First-principles data

According to DFT (PBEsol), Mg1 S5 Se1 Zn5 (space group No. 156) has an E_form of -0.88 eV/atom. At the r2SCAN meta-GGA level, SnGe2C3Si2 (space group P1) shows a mean atomic volume of 14.3 Å3/atom. According to PET-OMat-S (machine-learned potential), Fe2 Nb1 Ni8 (space group No. 12) (remark: without LO-TO splitting) has a top zone-centre optical mode of 261 1/cm. According to r2SCAN meta-GGA, Mg1 Pb2 S6 Zn3 (space group No. 6) has a me* of 0.59 mₑ. At the DFT-LDA level, Rh4 Sn1 Zn3 (space group No. 139) shows a density of states within about 0.2 eV of the Fermi energy of 0.302 states/eV per atom. At the v2-sregTM level, SnGe3Pb6 (space group I-4m2) (-3% biaxial strain in the (001) plane) shows a density of states within about 0.2 eV of the Fermi energy of 0.172 states/eV per atom. According to DFT (PBEsol), Pt1 V5 (space group No. 12) has a lattice constant a of 9.320 Å, a unit-cell parameter b of 3.038 Å, a c-axis lattice parameter of 5.887 Å, a mass density of 9.444 g/cm3, a mean nearest-neighbour distance of 2.544 Å and a conventional unit cell angle β of 108.4 deg. In experiments on unstrained SnSe2 (1T layered hexagonal (trigonal), P-3m1), the band gap is 1.0 eV (optical absorption). According to N12-SX, 1T-SnSe2 (space group No. 164) (+0.75% biaxial strain in the (10-10) plane) has a computed E_gap of 1.39 eV. At the DFT (PBEsol) level, Cu2 Pd2 Sn1 (space group No. 12) (+3% biaxial strain in the (001) plane) shows a reflectance R at λ = 589 nm of 54.66 %, an index of refraction n for 589 nm light of 1.868, an optical extinction coefficient at a wavelength of 589 nm of 2.873, an index of refraction n for 193 nm light of 1.514 and an optical extinction coefficient at a wavelength of 193 nm of 1.855. According to PET-OMat-S (machine-learned potential), Zr4Pt2NiPd (space group P1) (P1 order with 56% unlike pairs) has a configurational energy (Pm ordering taken as zero) of -1.726 meV per atom. According to DFT (PBEsol), Cd1 Ge1 N1 Sr2 (space group No. 11) (remark: without LO-TO splitting) has a top zone-centre optical mode of 474 1/cm. In experiments on CdTiO3 (R-3), the formation enthalpy is -1231 kJ/mol (298 K, Barin's thermochemical tables). According to DFT (PBEsol), CdTiO3 (space group Pnma) has an E_form of -2.34 eV/atom. At the HSEsol level, Cr2 Cu2 Pb2 S5 Te1 (space group No. 6) shows a max. atomic spin moment ms of 3.074 Bohr magnetons. At the PBEsol+DMFT level, Co5 Ir2 Pt3 (space group No. 156) shows a highest long-lived on-site d-electron moment in the paramagnetic (PM) phase of 1.129 Bohr magnetons, a largest instantaneous d-shell magnetic moment of 1.729 Bohr magnetons and a quasiparticle mass renormalisation of 2.235. At the DFT-LDA level, Co2 Hf1 Ni1 Si5 (space group No. 156) shows a density of states within about 0.2 eV of the Fermi energy of 0.397 states/eV per atom. At the SevenNet-0 (machine-learned potential) level, Co1 Mn1 Ti6 (space group No. 139) shows a Hill-averaged shear modulus GH of 25.16 GPa, a VRH-averaged elastic modulus E of 70.21 GPa, a C11 of 161.7 GPa, a C12 of 111.2 GPa, a C13 of 104.7 GPa and a C33 of 104.3 GPa.